{"compound": "orthorhombic WAg", "space_group": "Cmme, orthorhombic", "method": "PBEsol", "average volume per atom [Å3/atom]": 16}
{"compound": "monoclinic MgScV3O8", "space_group": "Cc, monoclinic", "method": "PBE+U", "average volume per atom [Å3/atom]": 11}
{"compound": "trigonal RhCo2", "space_group": "P-3m1, trigonal", "method": "r2SCAN", "average volume per atom [Å3/atom]": 12}
{"compound": "triclinic Li2NiW2O8", "space_group": "P-1, triclinic", "system": "-1.5% (010) biaxial strain", "experiment": "unstrained Li2NiW2O8 (P-1): volume 10.34 Å³/atom (diffraction)", "method": "PBEsol", "average volume per atom [Å3/atom]": 10}
{"compound": "cubic NbRu2Al", "space_group": "Fm-3m, cubic", "system": "P = 1.5 GPa", "experiment": "NbRu2Al (Fm-3m) at ambient pressure: volume 14.43 Å³/atom (diffraction)", "method": "PET-OMat-S (machine-learned potential)", "average volume per atom [Å3/atom]": 15}
{"compound": "monoclinic Co2VAsO7", "space_group": "Cm, monoclinic", "method": "PBE+U", "average volume per atom [Å3/atom]": 12}
{"compound": "CoNiGe2Si2", "space_group": "R-3m", "method": "PBEsol", "average volume per atom [Å3/atom]": 14}
{"compound": "trigonal ordered Sn0.125Si0.875C", "space_group": "P3m1, trigonal", "system": "-3% uniaxial deformation along [0001]", "method": "r2SCAN+D3(BJ)", "average volume per atom [Å3/atom]": 11}
{"compound": "monoclinic ordered GeS0.25Se0.75", "space_group": "Pm, monoclinic", "system": "+1% uniaxial deformation along [001]", "method": "LDA", "average volume per atom [Å3/atom]": 21}
{"compound": "monoclinic ordered Ga0.25Al0.75N", "space_group": "Pm, monoclinic", "method": "PBEsol", "average volume per atom [Å3/atom]": 11}
{"compound": "cubic Rb3Sr", "space_group": "Pm-3m, cubic", "method": "LDA", "average volume per atom [Å3/atom]": 68}
{"compound": "trigonal YAl2N3", "space_group": "P3m1, trigonal", "method": "LAK", "average volume per atom [Å3/atom]": 13}
{"compound": "hexagonal HfCo6Ge3Si3", "space_group": "P-6m2, hexagonal", "system": "+1.5% uniaxial deformation along [11-20]", "method": "PBEsol", "average volume per atom [Å3/atom]": 12}
{"compound": "cubic Pd2AuBi", "space_group": "Fm-3m, cubic", "method": "PBE", "average volume per atom [Å3/atom]": 19}
{"compound": "Sc4ZnPb", "space_group": "P-6m2", "method": "SevenNet-0 (machine-learned potential)", "average volume per atom [Å3/atom]": 23}
{"compound": "trigonal Cr2WMoN4", "space_group": "P3m1, trigonal", "system": "-2.4% (0001) biaxial strain", "method": "PET-OMat-S (machine-learned potential)", "average volume per atom [Å3/atom]": 9}